Calculated properties

* GaSe:Be (25% GaS, [Be] = 10^17.5 cm⁻³, growth temperature 900 °C, anion share 1): r2SCAN (remark: in holes, at the solubility limit) log10 doping limit (cm⁻³) 16.52
* KSb₄O₆I(112̄0) surface in P6/mmm, no. 191, alternate slab termination: r2SCAN+rVV10 γ_surf 1.1 J m⁻²
* BaRh in Pm3̄m, no. 221: DFT-PBE net magnetic moment μ 0.0 μ_B/atom
* NaThBi4 in Cmcm, (010) surface: r2SCAN+rVV10 γ_surf 0.4 J m⁻²
* HgZn₂F₆ in Pbcn, no. 60: r2SCAN+rVV10, averaged at 300 K avg. mh* 14.80 m0
* TiC/2.8 nm HfO₂/0.4 nm SiO₂ gate stack (cap plane: 3 Ta, O-plane vacancies: 3, contact-plane vacancies: 4): r2SCAN Vth 0.351 V, log₁₀ Jg -7.00 A/cm², channel charge density 5.64 10¹²/cm², effective workfunction 4.55 eV
* Mg₂Zr in I4/mmm, no. 139: DFT-r2SCAN V/N 22 Å³/atom
* Ga2O3, doped with 10^19.3 cm⁻³ Mg, grown at 1300 °C with anion share 1 and 10^0 bar of hydrogen: r2SCAN (remark: hydrogen from H2 or its compound with the anion, whichever gives it the lower chemical potential) thermal ionisation energy of the acceptor 0.385 eV
* LaHfRh₂ in Cmcm, no. 63: r2SCAN+rVV10 V/N 20 Å³/atom
* zinc-doped AlSb containing 28 mol% GaSb, with a dopant concentration of 10^20.7 cm⁻³, after growth in 10^−1 bar of hydrogen at 700 °C and anion share 0.7 followed by annealing at 450 °C: r2SCAN (remark: in holes, at the solubility limit) log10 doping limit (cm⁻³) 20.62
* CsNaTiO₃ in Cmcm, no. 63: DFT-r2SCAN formation energy -2.6 eV/atom
* BaPtHg in P4/nmm, (001) surface: DFT-r2SCAN electron work function 1.9 eV
* Y₂CAt₂ in R3̄m, no. 166: r2SCAN+rVV10 volumetric mass density 7.16 g/cm3, formation energy with respect to competing phases -1 meV atom⁻¹
* CaBeH4 in I41/a: DFT-r2SCAN net magnetic moment μ 0.0 μ_B/atom
* SrSc₂Sb in Cmcm, no. 63: r2SCAN+rVV10 volumetric mass density 4.30 g/cm3, formation energy with respect to competing phases 18 meV atom⁻¹, atomisation energy per atom 4.04 eV/atom, density of states at the Fermi level 0.38 per eV per atom
* LuCoSi3 in I4mm: DFT-r2SCAN net magnetic moment μ 0.0 μ_B/atom
* Sr₂Pt₂H in Pmmn, no. 59: DFT-r2SCAN net magnetic moment μ 0.0 μ_B/atom
* LaIr in Cmcm, no. 63: DFT-PBE volumetric mass density 11.33 g/cm3, atomisation energy per atom 6.44 eV/atom, density of states at the Fermi level 0.24 per eV per atom
* SnSiS3 in C2/c: r2SCAN+rVV10 formation energy -0.6 eV/atom
* fluoroperovskite CsCaF₃: DFT-r2SCAN volumetric mass density 4.15 g/cm3, formation energy with respect to competing phases -11 meV atom⁻¹, atomisation energy per atom 4.82 eV/atom
* brucite Mg(OH)2 in P-3m1: evGW0 from r2SCAN minimum direct band gap (evGW0) 8.69 eV
* Be4Al5B11O28 in P1: DFT-r2SCAN volumetric mass density 3.09 g/cm3, formation energy with respect to competing phases 30 meV atom⁻¹, atomisation energy per atom 6.61 eV/atom
* BaLa₃Te₄ in Pm3̄m, no. 221: r2SCAN+rVV10 net magnetic moment μ 0.0 μ_B/atom
* GeO₂ in Pmmn, no. 59: HSE06+D3 calculated Eg (direct) 4.64 eV, volumetric mass density 5.70 g/cm3 [lab value: GeO2 (rutile, P42/mnm): band gap = 4.68 eV (10 K, optical absorption); GeO2 (tetragonal, P42/mnm): density = 6.239 g/cm³ (298 K)]